First-principles data

Formula	Space group	Case	Theory	Remark	Result	expt.
BiSbTe₃	C2/m	-	PBE+D3(BJ)	-	length of lattice vector a 20.21 Å; length of lattice vector b 4.327 Å; unit-cell parameter c 7.505 Å; density ρ 7.279 g/cc; mean nearest-neighbour distance 3.044 Å; cell angle beta (conventional cell) 97.07 °	-
zinc-blende indium phosphide(110)	F4̄3m	slab thickness = 4.2 Å	HSE06@PBE	-	CBM depth below vacuum 3.39 eV	electron affinity 4.4 eV ((110) face, derived from the photoelectric threshold)
alpha-lead(II) oxide	-	two-dimensional crystal, 3 monolayers	DFT-LDA	-	CBM depth below vacuum 2.77 eV	-
Ti₆CN₅	P2/m	-	GFN1-xTB (tight binding)	-	G_VRH 108.5 GPa; VRH-averaged elastic modulus E 283.0 GPa	-
lanthanum hexaboride (LaB₆)	Pm3̄m	Hf-on-La substitution (HfLa), 1 out of 4	GGA-PBEsol	-	DOS near E_F (about ±0.4 eV) 0.141 states/eV per atom	-
InScY₂N₄(010)	C2/m	slab thickness = 6.7 Å	HSE03	-	E_vac − E_VBM 4.04 eV	-
NiLaSi(110)	I4₁md	slab thickness = 4.4 Å	GGA-PBEsol	doubtful: it includes the strain energy of another functional's geometry	γ_surf 1.33 J/m2	-
GaAlO₃	R3̄	-	GW (G0W0@PBE)	-	computed E_g 5.76 eV	GaAlO3 (alloy, R-3c): band gap 6.45 eV (film, XPS energy-loss onset)
B₄SbP₃	P4̄3m	-	GGA-PBE	-	computed largest energy gap near the Fermi level 0.968 eV; computed energy of the lowest unoccupied state relative to the highest occupied state 0.968 eV	-
Zn₅CdS₄TeSe	Cm	-	GGA-PBEsol	-	density ρ 4.902 g/cc; mean nearest-neighbour distance 2.370 Å; length of lattice vector a 13.15 Å; length of lattice vector b 3.943 Å; unit-cell parameter c 11.16 Å; cell angle beta (conventional cell) 115.1 °	-
Ba2N	R-3m	(10-11) surface, 10.1 Å film	AM05	-	γ_surf 0.45 J/m2	-
molybdenum disilicide (MoSi₂)	Fmmm	Nb-on-Mo substitution (NbMo), doped at 1 in 9, biaxially strained by +0.75% in the (110) plane	DFT-LDA	-	DOS near E_F (about ±0.4 eV) 0.184 states/eV per atom	-
Sr4Hf4Pb4BiAs	P1	-	AM05	-	ΔE_f -0.37 eV/atom	-
TiZrVN₃	P3m1	C-on-N substitution (C_N) (next to 3 Ti and 3 V), 1 out of 12	PET-OMAD-S (machine-learned potential)	-	substitution energy E_sub 1.28 eV	-
W₃MoTe₈	-	two-dimensional crystal	rSCAN	doubtful: it includes the strain energy of another functional's geometry	enthalpy of mixing from the two-dimensional end members MoTe₂ and WTe₂ of the same structure type -0.937 meV/atom	-
Sc3In2N5	Immm	neutral Sc-on-In antisite, 30-atom cell, from the pure elements	GGA-PBEsol	-	formation energy E_f -4.50 eV	-
magnesium germanium arsenide (MgGeAs₂)	Pna2₁	(010) slab, slab thickness = 8.4 Å	PBE+D3(BJ)	-	CBM depth below vacuum 4.09 eV	-
YN	-	(001) film, about 15 Å thick, with Sc for the outermost Y	DFT-LDA	-	CBM depth below vacuum 4.57 eV	-
Gd8O8SeS3	P-3m1	-	GGA-PBE	-	cell volume per atom 17.6 Å³/atom	-
HZO (HfZrO₄)	I4₁/a	(110) slab, slab thickness = 5.4 Å	HSE03	-	CBM depth below vacuum 1.94 eV	-
SnSi2Ge3	I-4m2	neutral Sn-on-Ge antisite (next to 2 Si and 2 Sn), under +1% of biaxial strain in the (001) plane, 54-atom cell, from the pure elements	GGA-PBEsol	-	formation energy E_f 0.32 eV	-
SnS2	Fd-3m	(001) surface, 10.5 Å film	revPBE+D3	-	E_vac − E_VBM 5.89 eV	SnS2 (2H polytype, hexagonal layered, P-3m1): ionisation energy 6.44 eV (single crystal, (001) face, 300 K, XPS valence band and secondary electron cut-off)
TiSiC₂	P3m1	Bi-on-Si substitution (BiSi) (site 4 of 4), 1 out of 12	PET-OMat-S (machine-learned potential)	-	substitution energy E_sub 3.06 eV	-
Mo₂WTaSe₈	Pmm2	-	DFT-LDA	doubtful	DOS near E_F (about ±0.4 eV) 0.255 states/eV per atom	-